Computed values

[GGA-PBE] rhombohedral Mn₃SeO₆ in No. 146: largest local spin magnetic moment μ_spin = 4.409 Bohr magnetons
[GGA-PBEsol] TaV2MoO6 in R3 (remark: doubtful): largest local spin magnetic moment μ_spin = 1.901 Bohr magnetons
[r2SCAN+rVV10] yavapaiite-type BaMoP₂O₈, (001) plane strained biaxially by +1.6% (remark: doubtful: differences from other cells or methods may come from unequal k-meshes, smearings or other settings): largest local spin magnetic moment μ_spin = 1.770 Bohr magnetons; vs lab value: unstrained BaMoP2O8 (monoclinic yavapaiite-type, C2/m): ordered moment = 1.42 μB (for Mo, 1.5 K, neutron powder diffraction)
[r²SCAN] monoclinic MgNi₂V₂O₈ in No. 14: largest local spin magnetic moment μ_spin = 1.660 Bohr magnetons
[HSEsol] Li4NbCu3O8 in C2/m, +4.5% biaxial strain in the (001) plane: largest local spin magnetic moment μ_spin = 1.000 Bohr magnetons
[PBE+U] monoclinic Sr₄Fe₉O₁₇ in No. 5: largest local spin magnetic moment μ_spin = 4.280 Bohr magnetons
[GGA-PBEsol] orthorhombic Sr₂Mn₂O₅ in No. 55, (010) plane strained biaxially by +0.75% (remark: not the ground state): largest local spin magnetic moment μ_spin = 3.443 Bohr magnetons, E_strain = 0.907 meV atom⁻¹, direction-averaged in-plane stress σip (positive for tension) = 1.644 GPa; vs lab value: unstrained Sr2Mn2O5 (Pbam): ordered moment = 3.44 μB (for Mn, 20 K, neutron powder diffraction)
[LDA] orthorhombic MnSe (manganese(II) selenide) in No. 26, -3% [100] uniaxial strain, lateral dimensions fixed: largest local spin magnetic moment μ_spin = 3.653 Bohr magnetons, E_strain = 4.539 meV atom⁻¹, stress along the uniaxial loading direction (positive for tension) = -2.174 GPa
[PBE+U] Ag2Cr3BiO8 in R-3m: largest local spin magnetic moment μ_spin = 2.920 Bohr magnetons
[GGA-PBE] CuCrS2 in R3m, +2% biaxial strain in the (0001) plane: largest local spin magnetic moment μ_spin = 2.687 Bohr magnetons; vs lab value: unstrained CuCrS2 (R3m): ordered moment = 2.37 μB (for Cr, by neutron diffraction)
[PBE+U] monoclinic K₃NiO₃ in No. 12: largest local spin magnetic moment μ_spin = 1.990 Bohr magnetons
[GGA-PBEsol] tetragonal La₂RuScO₆ in No. 123, external pressure of 3 GPa (remark: doubtful): largest local spin magnetic moment μ_spin = 0.461 Bohr magnetons
[r²SCAN] K2NiF4-type potassium tetrafluoromanganate(II), under uniaxial strain of -1.5% in the [110] direction: largest local spin magnetic moment μ_spin = 4.469 Bohr magnetons; vs lab value: unstrained K2MnF4 (K2NiF4 type, I4/mmm): ordered moment = 4.54 μB (single crystal, for Mn, 4.2 K, neutron scattering)
[r²SCAN] monoclinic NbTiO₄ in No. 7: largest local spin magnetic moment μ_spin = 0.383 Bohr magnetons
[GGA-PBE] orthorhombic BeCo₂O₃ in No. 44, ε_biax = -3% in the (001) plane, all other strains zero: largest local spin magnetic moment μ_spin = 2.129 Bohr magnetons, E_strain = 19.48 meV atom⁻¹, direction-averaged in-plane stress σip (positive for tension) = -10.98 GPa
[GGA-PBE] rhombohedral CrFeCo₄Ge₂ in No. 166, (0001) plane strained biaxially by +2%: largest local spin magnetic moment μ_spin = 2.858 Bohr magnetons
[GGA-PBE] orthorhombic LaVSb₃ in No. 57: largest local spin magnetic moment μ_spin = 1.270 Bohr magnetons
[HSE] orthorhombic TlTiOSe in No. 25 (remark: doubtful: the k-mesh, or the interpolation on it, may be too coarse): largest local spin magnetic moment μ_spin = 0.422 Bohr magnetons
[r²SCAN] Sr3Cr2InO8 in Pmm2: largest local spin magnetic moment μ_spin = 2.350 Bohr magnetons
[WC] monoclinic Cr₂F₅ (chromium(II,III) fluoride) in No. 15: largest local spin magnetic moment μ_spin = 2.922 Bohr magnetons; vs lab value: ordered moment = 3.59 μB (for Cr, the larger of two sites', assigned to Cr²⁺, at 2 K, by neutron diffraction, on a powder)
[GGA-PBE] orthorhombic VIrSb in No. 61: largest local spin magnetic moment μ_spin = 0.000 Bohr magnetons
[PBE+U] GdFe2Ni6Si3 in C2/c: largest local spin magnetic moment μ_spin = 6.910 Bohr magnetons
[PBE+U] monoclinic FeZn₃Si₂O₈ in No. 14: largest local spin magnetic moment μ_spin = 3.750 Bohr magnetons
[r²SCAN] Rb2NaCr3F12 in R-3m: largest local spin magnetic moment μ_spin = 2.860 Bohr magnetons